Calculated properties

Calculations on Co4GeSi3 (R3) (+1.5% biaxial strain in the (0001) plane) with DFT-r2SCAN yield a strain normal to the (0001) plane of -1.065 %. Calculations on Cs6CoZnCl10 (I-42m) with DFT-PBEsol yield an energy of formation of -1.7 eV/atom. With DFT-PBE, we obtain for rhombohedral perovskite LaGaO3 a theoretical smallest direct gap of 3.898 eV. Measurements on LaGaO3 (Pnma) find a band gap of 4.4 eV. Calculations on Mn2Ni4InSb (R-3m) (+0.5% biaxial strain in the (0001) plane) with PET-OMat-S (machine-learned potential) yield an energy relative to the unstrained cell of 0.567 meV/atom and a mean in-plane stress, positive in tension of 1.307 GPa. With DFT-PBEsol, we obtain for Ru2Ir5Co5 (P3m1) (-2.25% biaxial strain in the (0001) plane, other dimensions held) a mean distance to the nearest neighbour of 2.500 Å, a shortest distance from Ir to its first shell of neighbours of 2.531 Å and a longest distance from Ir to its first shell of neighbours of 2.707 Å. Calculations on ε-TaN (P-62m) (+1% biaxial strain in the (0001) plane) with DFT-PBEsol (remark: doubtful: the k-mesh, or the interpolation on it, may be too coarse) yield a density of states within about 0.2 eV of the Fermi level of 0.096 states/eV per atom. With DFT (LDA), we obtain for VCoSi (F-43m) (+3% biaxial strain in the (001) plane, other dimensions held) an energy relative to the unstrained cell of 33.56 meV/atom and a mean in-plane stress, positive in tension of 13.35 GPa. With DFT-PBEsol, we obtain for ScAl3N4 (Cm) a theoretical band gap of 3.6 eV. Calculations on Mo (Im-3m) (at 10 GPa) with DFT-PBEsol yield a density of states within about 0.2 eV of the Fermi level of 0.605 states/eV per atom, a mean Fermi velocity of 8.317 10⁵ m/s, a Drude plasma energy (mean over directions) of 9.214 eV and a resistivity times mean free path, ρλ (mean over directions) of 5.579 10⁻¹⁶ Ω m². When Mo (Im-3m) is measured, the product of resistivity and mean free path is 6.2 10⁻¹⁶ Ω m² (film, 295 K, by Fuchs' model, Fuchs-Sondheimer fit of resistivity against thickness). When Mo (Im-3m) at ambient pressure is measured, the plasma energy is 7.2 eV (295 K, Drude fit). With DFT-PBEsol, we obtain for HfTaC2 (P-4m2) (+2% biaxial strain in the (100) plane) a density of states within about 0.2 eV of the Fermi level of 0.338 states/eV per atom, a mean Fermi velocity of 5.853 10⁵ m/s, an energy relative to the unstrained cell of 11.82 meV/atom and a mean in-plane stress, positive in tension of 6.560 GPa. Calculations on Co2PtNiSi4 (Pm) with GFN1-xTB (tight binding) (remark: doubtful: it relaxed to a cell whose proportions differ from the given one's by over 8%; without LO-TO splitting) yield a top optical phonon of 385 cm-1. With PBE+D3(BJ), we obtain for In3PAsSb (Cm) an energy of formation of -0.1 eV/atom.